Computed values

tetragonal lanthanum rhodium carbide (LaRhC2) (P41) by DFT-HSE06 -> net magnetization 0.00 μB/atom
CsGaSe2 (C2/c) by DFT-HSE06 -> computed VBM–CBM gap 3.50 eV
tetragonal MnCoNiGa intermetallic (I-4m2) by DFT-r2SCAN -> highest magnetic moment on any atom 3.39 μ_B, μ0M 1.29 T, Fermi-level spin polarization magnitude 26 %, lowest energy among non-FM spin configurations, referenced to FM 133 meV per magnetic atom [lab value: MnCoNiGa (F-43m): saturation moment per atom 1.117 μB (5 K, SQUID magnetometry)]
rhombohedral cesium scandium thorium selenide (CsSc3Th2Se6) (R-3m) by DFT-r2SCAN -> theoretical density 6.64 g/cm3, cohesive energy 5.08 eV atom⁻¹, total density of states (TDOS) at EF 0.722 per eV per atom
rhombohedral MgHfO3 (magnesium hafnate) (R-3), interstitial Cl (Cl(i)) by the study of a defect (r2SCAN, against HSE06's band edges, with one trapped carrier's self-interaction removed) -> defect formation energy for a midgap Fermi level, minimized over the allowed atomic chemical potentials 4.80 eV, formation energy of interstitial Cl at mid-gap, referenced to elemental Cl 3.60 eV
hexagonal NaMgH3 (sodium magnesium hydride) (P63/mmc) by DFT-HSE06 -> computed VBM–CBM gap 3.07 eV
cubic Fe3Co4Al intermetallic (Im-3m), (211) slab by DFT-r2SCAN -> electron work function 4.36 eV
orthorhombic SnP2N4 (Pna21) by r2SCAN+rVV10 -> bulk modulus 103 GPa
BaCuGa (C2/m) by DFT-r2SCAN -> bulk modulus 34 GPa
VRh2Al4 (I4/mmm) by DFT-r2SCAN -> formation energy -0.73 eV atom⁻¹
SrMgCdP2 (Cm) by DFT-PBEsol -> shear modulus 41 GPa, modulus of elasticity 99 GPa
triclinic aluminum iridium tungsten oxide (Al7IrW12O48) (P1) by DFT-r2SCAN -> bulk modulus 48 GPa
tetragonal V3Ni10Cu5Pb2 intermetallic (P-4m2) by DFT-r2SCAN -> bulk modulus 108 GPa
orthorhombic Ta13Fe2 intermetallic (Pnnm) by DFT-r2SCAN -> shear modulus 77 GPa, modulus of elasticity 204 GPa
monoclinic calcium bismuth aluminum oxide (Ca7Bi4Al4O7) (C2/c) by DFT-r2SCAN -> cell volume per atom 22.4 Å³ per atom
monoclinic magnesium nickel vanadium oxide (Mg12Ni23VO36) (Cm) by r2SCAN+U -> net magnetization 0.07 μB/atom
trigonal Sc5Ta3B4C6 (01-12) (P3m1) by DFT-r2SCAN -> surface energy σ 2.54 J m⁻²
orthorhombic Ge2Ir3O10 (Cmmm) by DFT-r2SCAN -> formation energy -1.25 eV atom⁻¹
TlNbF6 (R-3) by r2SCAN+rVV10 -> bulk modulus 26 GPa
Sr3SiO5 (P63mc), (10-11) surface by DFT-r2SCAN (remark: may be polar) -> surface energy σ 1.05 J m⁻²
polar Dion–Jacobson phase CsNdNb2O7 (100) by DFT-PBEsol (remark: may be polar) -> surface energy σ 1.18 J m⁻²
monoclinic KBaTi4Si8O24 (C2/m) by DFT-r2SCAN -> bulk modulus 84 GPa
rhombohedral Hf9C8O2 (R-3m) by r2SCAN+rVV10 -> net magnetization 0.00 μB/atom
C11b FeAl2 by DFT-r2SCAN -> cell volume per atom 12.7 Å³ per atom
GeAs2O7 (C2), (100) surface by r2SCAN+rVV10 -> ionization potential (semilocal DFT) 10.28 eV, electron affinity χ from a semilocal functional 6.99 eV
MgTi4Ni5Pd10 (P4/m) by DFT-r2SCAN -> shear modulus 89 GPa, modulus of elasticity 231 GPa
rhombohedral yttrium zirconium nitride (Y20Zr9N32) (R32) by DFT-HSE06 -> cell volume per atom 14.3 Å³ per atom
orthorhombic chromium cobalt boride (CrCoB) (Pnma), (210) slab by DFT-r2SCAN -> surface energy σ 2.89 J m⁻²
Dy2ScSi2 (P4/mbm) by DFT-r2SCAN -> cell volume per atom 22.1 Å³ per atom
ScMnP (Cmcm) by DFT-r2SCAN -> ΔE for the lowest-energy site swap of two unlike atoms 1.83 eV
hexagonal Sc3Nb2Bi3 intermetallic (P63/mcm) by r2SCAN+rVV10 -> bulk modulus 96 GPa
tetragonal La2CoCuGe2N2 (P-4m2) by DFT-PBEsol -> theoretical density 7.53 g/cm3, total density of states (TDOS) at EF 0.43 per eV per atom